HSE06@PBE predicts that In2PO5 (space group P-1) has a computed Eg of 3.25 eV. HSE06 hybrid DFT predicts that a sheet of BiSbSe3 has a computed Eg of 1.13 eV. DFT-LDA predicts that the (11-20) facet of CGe2Si2Sn (space group P3m1, No. 156) (film thickness 3.8 Å) has a computed Eg of 0.59 eV. HSE06 hybrid DFT gives Rb2NaScF6 (space group Fm-3m) a computed Eg of 9.35 eV. DFT (PBEsol) gives ordered Si0.5Ge0.5 (space group Imm2, No. 44) a computed Eg of 0.46 eV. When Si0.5Ge0.5 (alloy, amorphous) is measured, the optical gap is 1.45 eV (film, hydrogenated a-Si,Ge:H, about 50 at.% Ge, glow discharge, Tauc plot). DFT (PBEsol) predicts that ordered NaZnAs0.5Sb0.5 (space group P4mm, No. 99) has a computed Eg of 0.00 eV. HSEsol predicts that ScAlN2 (space group P4/mmm) has a computed Eg of 1.73 eV. LDA (VWN) predicts that SSeSn (space group C2/m, No. 12) has a computed Eg of 0.54 eV. Experimentally, SSeSn (alloy, P-3m1) has a band gap of 1.59 eV (nanostructure, diffuse reflectance). AM05 predicts that the (001) facet of pyrite-type palladium diantimonide (film thickness 9.7 Å) has a computed Eg of 0.00 eV. Experiment gives bulk PdSb2 (Pa-3) a band gap of 0 eV (a metal, no gap). r2SCAN meta-GGA predicts that ordered CdTe0.25Se0.75 (space group P-43m, No. 215) has a computed Eg of 0.95 eV. DFT-LDA gives Pt3NiSi4 (platinum nickel silicide) (space group P21/m, No. 11) a computed Eg of 0.00 eV. PBE+D3(BJ) gives ordered Sn0.5Ge0.5S2 (space group I41/a, No. 88) a computed Eg of 0.97 eV. DFT-LDA gives a 2D sheet of ordered GaTe0.5Se0.5 a computed Eg of 1.35 eV. DFT (PBEsol) predicts that the (010) facet of SrCaSi (strontium calcium silicide) (space group Pnma, No. 62) (film thickness 9.8 Å) has a computed Eg of 0.33 eV. DFT (PBEsol) gives ordered InP0.5As0.5 (space group P-4m2, No. 115) (remark: doubtful: the gap is so narrow that the bands may be crossed or inverted) a computed Eg of 0.05 eV. HSE06 hybrid DFT predicts that a sheet of 3R-MoS2 (space group R3m) (1 layer) (remark: doubtful: the step to a band edge, which was taken from another method's bands, may not hold here) has a computed Eg of 2.41 eV. DFT (PBEsol) predicts that tin (space group Ia-3, No. 206) has a computed Eg of 0.00 eV. In experiments on Sn (α, Fd-3m), the band gap is 0.0 eV (300 K). PBE0@PBE predicts that the (010) facet of BiSSbTe2 (space group Pm, No. 6) (film thickness 14.7 Å) has a computed Eg of 1.51 eV. DFT (PBEsol) predicts that the (110) facet of WMo2 intermetallic (space group I4/mmm, No. 139) (film thickness 6.7 Å) has a computed Eg of 0.00 eV. DFT (PBEsol) predicts that CsTlSnCl6 (cesium thallium tin chloride) (space group F-43m, No. 216) has a computed Eg of 2.45 eV. HSE06@PBE predicts that the (11-20) surface of NaBiSSe (space group R3m) (6.1 Å film) has a computed Eg of 1.27 eV. HSE06 hybrid DFT predicts that brucite-type CoH2O2 has a computed Eg of 0.00 eV. PW91 predicts that Bi2SSeTe (space group R3m, No. 160) has a computed Eg of 0.22 eV. HSE06@PBE gives tantala (space group Cm, No. 8) a computed Eg of 4.99 eV. Experimentally, Ta2O5 (phase not stated) has a band gap of 4.0 eV (n-type).